DFT results

At the LDA level, TmNi2B2C (I4/mmm) shows an a of 3.422 Å and a cell length c of 10.298 Å. As measured, TmNi2B2C (I4/mmm) has a = 3.487, c = 10.586 Å (295 K, neutron diffraction). According to PBEsol, CrB-type PrNi has an a of 3.818 Å, a lattice constant b of 10.529 Å and a cell length c of 4.257 Å. As measured, it has a = 3.831, b = 10.543, c = 4.369 Å (diffraction, on the paper's own axes). At the RPBE level, delta-WC shows an a of 2.933 Å and a cell length c of 2.857 Å. In experiments on it, a = 2.91 Å (hP2). According to r2SCANh, α-As2Te3 (C2/m) has an a of 15.102 Å, a lattice constant b of 4.007 Å, a cell length c of 10.222 Å and an interaxial angle β of 93.38 °. As measured, As2Te3 (C2/m) has a = 14.4 Å (300 K, on the paper's own axes). According to RPBE, scacchite (MnCl2) has an a of 3.776 Å and a cell length c of 21.705 Å. As measured, it has a = 3.711, c = 17.59 Å (scacchite, 298 K, X-ray diffraction). At the HSE06+D3 level, skutterudite CeOs4P12 shows an a of 7.963 Å. In the lab, it shows a = 8.075 Å (skutterudite). At the AM05 level, HoIr (Pm-3m) shows an a of 3.357 Å. In the lab, it shows a = 3.383 Å (diffraction). At the vdW-DF3-opt2 level, beta-LiAl (Fd-3m) shows an a of 6.330 Å. Measurements on it find a = 6.37 Å (NaTl type, 300 K).